{"formula": "TeZn", "case": "at a pressure of 0.5 GPa", "xc": "GGA-PBEsol", "remark": "without LO-TO splitting", "top optical phonon [cm-1]": 185, "measured": "TeZn (zinc blende, F-43m) at ambient pressure: highest zone-centre phonon 177 cm⁻¹ (single crystal, 300 K, off-resonance Raman)"}
{"formula": "Al₂CaGe₂", "sg": "#164", "xc": "GGA-PBEsol", "energy of formation [eV/atom]": -0.42}
{"formula": "hcp Y", "sg": "P63/mmc", "xc": "r²SCAN", "resistivity times mean free path, ρλ (in the basal plane) [10⁻¹⁶ Ω m²]": 16.78, "resistivity times mean free path, ρλ (along c) [10⁻¹⁶ Ω m²]": 6.383}
{"formula": "w-BN", "xc": "r2SCAN+D3(BJ)", "computed band gap [eV]": 5.72, "measured": "BN (phase not stated): band gap 6.4 eV (300 K, indirect)"}
{"formula": "AuCu₃", "sg": "#225", "xc": "GGA-PBE", "energy of formation [eV/atom]": 0.00, "measured": "AuCu3 (Pm-3m): formation enthalpy -28.45 kJ/mol (quoted from Orr)"}
{"formula": "CsCl-type AuMg", "xc": "AM05", "density of states within about 0.2 eV of the Fermi level [states/eV per atom]": 0.272, "mean Fermi velocity [10⁵ m/s]": 13.30}
{"formula": "fcc Cd", "xc": "WC", "remark": "doubtful", "density of states within about 0.4 eV of the Fermi level [states/eV per atom]": 0.370}
{"formula": "Ga₃Zr", "sg": "#139", "case": "at the lattice parameters of TiGa₃", "xc": "r²SCAN", "density of states within about 0.2 eV of the Fermi level [states/eV per atom]": 0.240, "mean Fermi velocity [10⁵ m/s]": 8.139, "Drude plasma energy (mean over directions) [eV]": 5.481, "Drude plasma energy (in the basal plane) [eV]": 5.616, "Drude plasma energy (along c) [eV]": 5.202, "resistivity times mean free path, ρλ (mean over directions) [10⁻¹⁶ Ω m²]": 14.61}
{"formula": "In₄P₃Sb", "sg": "#215", "xc": "MS2", "hole mass (harmonic mean over directions) [m_e]": 0.091}
{"formula": "Au₂CuIn", "sg": "#156", "xc": "GGA-PBEsol", "density [g/cm³]": 13.97, "mean distance to the nearest neighbour [Å]": 2.711, "lattice constant a [Å]": 3.012, "lattice constant c [Å]": 8.659, "mean distance from the Cu site to its 12 nearest neighbours [Å]": 2.837}
{"formula": "AlB₂N₃", "sg": "#119", "case": "-0.8% isotropic strain within the (001) plane", "xc": "GGA-PBEsol", "transverse speed of sound in a polycrystal [km/s]": 8.001, "elastic Debye temperature [K]": 1364}
{"formula": "BeAl2C2", "sg": "P-3m1", "xc": "PET-OMat-S (machine-learned potential)", "lowest optical phonon at the zone centre (negative if imaginary) [cm⁻¹]": -191.1}
{"formula": "AlCuPt", "sg": "#156", "xc": "EAM (force field)", "remark": "doubtful: it relaxed to a cell whose proportions differ from the given one's by over 8%; without LO-TO splitting", "top optical phonon [cm-1]": 281}
{"formula": "TiTaNb2C4", "sg": "P4/mmm", "xc": "GGA-PBEsol", "lowest optical phonon at the zone centre (negative if imaginary) [cm⁻¹]": 179.6, "resistivity from phonons at 300 K (in the basal plane) [μΩ cm]": 16.01, "resistivity from phonons at 300 K (along c) [μΩ cm]": 15.69, "electron-phonon coupling constant λ": 0.604, "electrons' mean free path at 300 K [nm]": 5.263}
{"formula": "zinc-blende GaN", "sg": "F-43m", "xc": "GGA-PBEsol", "hole mass (harmonic mean over directions) [m_e]": 0.353, "measured": "GaN (P63mc): hole mass 0.6 m_e (300 K)"}
{"formula": "NTi", "case": "at a pressure of 6 GPa", "xc": "r²SCAN", "phonon-limited resistivity at 300 K [μΩ cm]": 15.2, "measured": "NTi (fcc, Fm-3m) at ambient pressure: resistivity 21.7 μΩ cm (293 K)"}